DFT results

Compound  Symmetry  System  Method  Remark  Result  expt.
HfTiVSe6  Cm  +3% uniaxial strain along [010]  HSE06+D3(BJ)  -  highest spin magnetic moment among all atomic sites 1.739 μ_B  -
trigonal BaFeRhO6  P312  -  r2SCAN-L  doubtful  highest spin magnetic moment among all atomic sites 2.055 μ_B  -
cubic LaNi7O12  Im-3  -  HSE06  -  highest spin magnetic moment among all atomic sites 1.142 μ_B  -
tetragonal manganese(II) niobate (MnNb2O6)  P42/mnm  -  HSE12  -  highest spin magnetic moment among all atomic sites 4.413 μ_B  -
orthorhombic FePd3  Pmmn  parallel spin configuration  LDA (VWN)  -  highest spin magnetic moment among all atomic sites 3.202 μ_B  FePd3 (phase not stated): ordered moment 3 μB (for Fe)
FeCSi  C2/m  spins alternating (010) planes  WC  -  highest spin magnetic moment among all atomic sites 0.675 μ_B  -
L12 PtNi3  -  shear strain of +2.4% between the [110] and [001] directions  r2SCAN  -  highest spin magnetic moment among all atomic sites 0.852 μ_B  -
K2MnGeF6  R-3  +2% biaxial strain in the (0001) plane  mBJ  -  highest spin magnetic moment among all atomic sites 4.627 μ_B  -
MgVF6  Cm  -  HISS  -  highest spin magnetic moment among all atomic sites 0.828 μ_B  -
anhydrous copper nitroprusside (FeCuC5N6O)  -  -  MS1  -  highest spin magnetic moment among all atomic sites 0.744 μ_B  -
monoclinic CsCrAs2S7  C2  keeping the CsCrP2S7 lattice  LDA  -  highest spin magnetic moment among all atomic sites 2.847 μ_B  -
RbMnSb  P4/nmm  -  vdW-DF-C09  -  highest spin magnetic moment among all atomic sites 4.035 μ_B  ordered moment 4.22 μB (powder, for Mn, 9.9 K, neutron diffraction)
orthorhombic PbVS3  Cmc21  ferromagnetic (100) sheets with alternating magnetization  LDA  -  highest spin magnetic moment among all atomic sites 0.767 μ_B  -
cubic Mg6MnO8  Fm-3m  +1% strain along the [001] axis, no transverse cell relaxation  HSE06  -  highest spin magnetic moment among all atomic sites 2.984 μ_B  -
tetragonal MnBiO4  I41/amd  90° spiral magnetic order  PBEsol  -  highest spin magnetic moment among all atomic sites 1.609 μ_B; energy relative to the ferromagnetically initialized state 6.505 meV per Mn atom  -
monoclinic LaV2O6  C2/m  biaxial ε_∥ = -1.5%, (010) plane  vdW-DF2  -  highest spin magnetic moment among all atomic sites 0.505 μ_B; total energy per atom referenced to zero strain 2.077 meV/atom; average of the two in-plane principal stresses (tension taken as positive) -1.235 GPa  -
rhombohedral Mn3Sn2S2  R-3m  -  HSE06  -  highest spin magnetic moment among all atomic sites 3.336 μ_B  -
rhombohedral FeNiMn2O6  R3  -  LDA+U  not the ground state  highest spin magnetic moment among all atomic sites 3.571 μ_B  -
monoclinic RhSeSO8  Cm  -  HSE06+D3(BJ)  -  highest spin magnetic moment among all atomic sites 0.548 μ_B  -
cubic Pb2FeSbO6  Fm-3m  -  MS1  not the ground state; doubtful: the cell isn't fully relaxed  highest spin magnetic moment among all atomic sites 4.119 μ_B  -
orthorhombic CsUAgSe3  Cmcm  -  HSE06  -  highest spin magnetic moment among all atomic sites 1.952 μ_B  -
trigonal nickel(II) perrhenate (NiRe2O8)  P-3  parallel spin configuration  r2SCAN+rVV10  -  highest spin magnetic moment among all atomic sites 1.694 μ_B  -
monoclinic Na2MnF6  C2/m  keeping the Ag2MnF6 lattice  MGGAC  -  highest spin magnetic moment among all atomic sites 2.793 μ_B  -
rhombohedral CsCrTe2  R3m  biaxial ε_∥ = +1%, (0001) plane  WC  -  highest spin magnetic moment among all atomic sites 2.895 μ_B; E_MCA (positive: easy axis, negative: easy plane) 0.038 meV/atom; magnetocrystalline anisotropy energy density (positive for an easy axis) 0.194 MJ/m³; m_L (most magnetic element) 0.034 μ_B; total energy per atom referenced to zero strain 1.144 meV/atom; average of the two in-plane principal stresses (tension taken as positive) 0.693 GPa  -